Calculations on pyrochlore Cd2Nb2O7 with r²SCAN+rVV10 yield an average volume per atom of 13 Å^3/atom. As measured, it has a volume of 12.67 Å³/atom (diffraction).
Calculations on monoclinic CuCd2GaSe2S2 (space group Cm) with HSE06 hybrid DFT yield a calculated smallest direct gap of 0.77 eV and a calculated band gap in the presence of spin-orbit coupling of 0.73 eV.
Calculations on monoclinic Cu2NiSnO4 (space group C2/m) with r2SCAN meta-GGA yield a surface energy weighted by Wulff facet area fractions of 1.03 J m⁻², a percentage of total facet area from the dominant form in the equilibrium morphology of 49 %, a flatness of the equilibrium crystal shape of 1.14, an elongation of the Wulff shape of 1.58 and a formation energy E_f of 5 nm NPs of -1.057 eV atom⁻¹.
Calculations on neutral V_Mn in hexagonal MnRu3 (space group P63/mmc) with r2SCAN meta-GGA yield a total magnetic moment change ΔM upon vacancy formation of -4.08 Bohr magnetons.
Calculations on monoclinic Y3Pt4Ga7(20-1) (space group C2/m) with r²SCAN+rVV10 yield a work function φ of 4.3 eV.
Calculations on orthorhombic Sc6Fe2Tl (space group Immm) with r2SCAN meta-GGA yield a ΔE_f of -0.1 eV atom⁻¹.
Calculations on orthorhombic perovskite CaTiO3(010) (against: Si) with HSE06, as a correction to r²SCAN+rVV10 (remark: from the mean of two faces 2.5 eV apart) yield an ionisation potential at the HSE06 level of 6.37 eV and an electron affinity (EA) from the HSE06 hybrid functional of 2.43 eV.
Calculations on tetragonal Pd21Ge8 (space group I41/a) with r2SCAN meta-GGA yield a mean E_vac for a set of vacancies of 0.83 eV.
With r²SCAN+U, we obtain for Ni3Fe4(PO4)6 (space group P-1) an average volume per atom of 11 Å^3/atom. Experiment gives it a volume of 11.16 Å³/atom (293 K, diffraction).
With r²SCAN+rVV10, we obtain for defect chalcopyrite CdIn2Se4 a crystallographic density D_x of 5.46 g cm⁻³, an energy above the lowest-energy combination of other phases of -25 meV atom⁻¹ and a cohesive energy (E_coh) of 3.20 eV atom⁻¹. In the lab, it shows a density of 5.54 g/cm³ (β).
Calculations on tetragonal BaAgTe2(112) (space group P4/nmm) with r2SCAN meta-GGA yield a work function φ of 3.3 eV.
Calculations on cubic Mn2FeSi(110) (space group F-43m) with PET-MAD yield an adsorption energy of intact N2 from a machine-learned potential, with geometries optimized by the same potential of -1.45 eV.
With r2SCAN meta-GGA, we obtain for double perovskite NaLa2IrO6 a largest atomic magnetic moment of 0.82 Bohr magnetons, a magnetization of 0.00 T and an energy by which FM order is favored over the best competing order of -2 meV per magnetic atom.
Calculations on rhombohedral Pb4SeS3 (space group R-3m) with r²SCAN+rVV10 yield a ΔE_f of -0.7 eV atom⁻¹.
With r²SCAN+rVV10, we obtain for rhombohedral N3S3F3(10-11) (space group R-3) a specific surface energy of 0.2 J m⁻².
Calculations on monoclinic PaTaO5 (space group C2/c) with an optimally tuned hybrid (PBE-based) yield an optimally tuned short-range exact-exchange fraction of 24.8 % and a Wannier spread Ω of the orbital used for tuning of 1.11 Å².
Calculations on CoIn8Ga7Sb16 (space group I-42m) with r²SCANh yield a ΔE_f of -0.2 eV atom⁻¹.
With r²SCAN+rVV10, we obtain for monoclinic La3Pd4Ga7(20-1) (space group C2/m) a work function φ of 3.8 eV.
With RPBE, we obtain for tetragonal Mn2Ga3(121) (space group P4/m) a nitrogen adsorption energy calculated with the RPBE functional of 0.38 eV.
Calculations on neutral V_Se in hexagonal InGaTeSe (space group P-6m2) with r2SCAN meta-GGA yield a total magnetic moment change ΔM upon vacancy formation of 0.00 Bohr magnetons.
Calculations on gamma-Ca2SiO4 with DD-RSH-CAM yield a calculated difference between the lowest direct and fundamental band gaps (E_dir − E_g) in DD-RSH-CAM of 0.13 eV.
Calculations on K2UF6 (space group P-62m) with r²SCAN+rVV10 yield a crystallographic density D_x of 5.30 g cm⁻³, an energy above the lowest-energy combination of other phases of -25 meV atom⁻¹ and a cohesive energy (E_coh) of 5.16 eV atom⁻¹. In experiments on it, the density is 5.1 g/cm³ (β1, hexagonal, X-ray diffraction).
Calculations on tetragonal CuCd2InS4 (space group I-42m) with HSE06 hybrid DFT yield an average volume per atom of 23 Å^3/atom.
Calculations on tetragonal NaGaTe2(100) (space group I4/mcm) with r2SCAN meta-GGA yield a r2SCAN energy change on adsorption of CH4 without dissociation of -0.09 eV.
With r²SCAN+rVV10, we obtain for Hf4ON (space group P2/m) a bulk modulus B_0 of 192 GPa.
Calculations on orthorhombic Mg2AsN3 (space group Cmc21) with a search for surface states (r²SCAN) (remark: may differ on a face or cut of like energy) yield a calculated intrusion of empty surface bands into the bulk gap of 0.43 eV, a calculated energy by which filled surface states extend into the bandgap of 0.04 eV and a calculated energy range of the band gap covered by surface states of 0.47 eV.
With HSEsol, we obtain for Bi3GeS6 (space group R-3) a ΔE_f of -0.3 eV atom⁻¹.
With r2SCAN meta-GGA, we obtain for hexagonal InHf4N3 (space group P63/mmc) (along: 0 0 1) an ideal tensile strength of 21.1 GPa and a tensile strain at maximum stress of 14 %.
With HSE06 hybrid DFT, we obtain for Mg2SiSe4 (space group Pnma) a calculated smallest direct gap of 3.07 eV and a calculated band gap in the presence of spin-orbit coupling of 3.06 eV.
Calculations on hexagonal RbInTe (space group P63mc) with G0W0 from r²SCAN (with r²SCAN's spin-orbit coupling added) yield a calculated lowest direct G₀W₀ quasiparticle gap including SOC of 1.87 eV and a calculated minimum direct gap minus fundamental gap from G0W0 with spin-orbit coupling of 0.10 eV.
Calculations on cubic Sc3GaC(110) (space group Pm-3m) with r2SCAN meta-GGA yield a work function φ of 2.4 eV.
Calculations on Cs4Sc3InP8S28 (space group C2) with HSEsol yield an average volume per atom of 26 Å^3/atom.